1. Ca₃Bi₅ (space group I4̄m2): r²SCAN+rVV10 imaginary part of the interband dielectric function at 0.5 eV 70, imaginary part of the interband dielectric function at 0.75 eV 57, imaginary part of the interband dielectric function at 1 eV 60, imaginary part of the interband dielectric function at 1.25 eV 45, imaginary part of the interband dielectric function at 1.5 eV 46, imaginary part of the interband dielectric function at 2 eV 25
2. TiW₂AlC₂ (space group P6₃/mmc): DFT-r2SCAN imaginary part of the interband dielectric function at 3 eV 16, imaginary part of the interband dielectric function at 5 eV 14
3. NaCaCeCl₆ (space group P3̄1c): r²SCAN+U site-projected magnetic moment of Ce 0.99 Bohr magnetons
4. half-Heusler titanium cobalt antimonide (space group F4̄3m): DFT-r2SCAN Pugh ratio (K/G) 1.82, longitudinal sound velocity vL 5.94 km s⁻¹, shear wave velocity 3.35 km s⁻¹, Debye-averaged speed of sound 3.72 km s⁻¹, Debye temperature 434 K, κph,min 1.1 W/(m K); vs experimental value: longitudinal speed of sound 5.699 km/s, transverse speed of sound 3.23 km/s (half-Heusler, ceramic), Debye temperature 417 K (half-Heusler, from elastic constants, sound velocity measurement)
5. Sc₂CoRu (space group Fm3̄m): DFT-r2SCAN g(EF) 0.70 per eV per atom
6. Cs₃Cd₂GeBr₉ (space group P3̄m1): r²SCAN+rVV10 shifted to the HSE06 gap static refractive index n(0) 2.07, ion-clamped dielectric constant 4.28, 589 nm refractive index 2.22, Δn(λ → ∞) 0.001, Δn at 589 nm 0.002, direct optical absorption onset E_onset at 1 μm⁻¹ 2.94 eV
7. CaInCr₂O₈ (space group I4̄m2): r²SCAN+U magnitude of CQ(In) 83.2 MHz, position of the highest-frequency peak in the indium NQR spectrum 13.9 MHz
8. CdZnSe2 (space group P-4m2): DFT-HSE06 calculated direct band gap 1.84 eV, calculated band-gap energy (incl. SOC) 1.70 eV, calculated lowest direct energy gap with spin–orbit effects 1.70 eV; vs experimental value: CdZnSe2 (alloy, F-43m): band gap 2.1 eV (experimental value quoted from Adachi's 2009 compilation)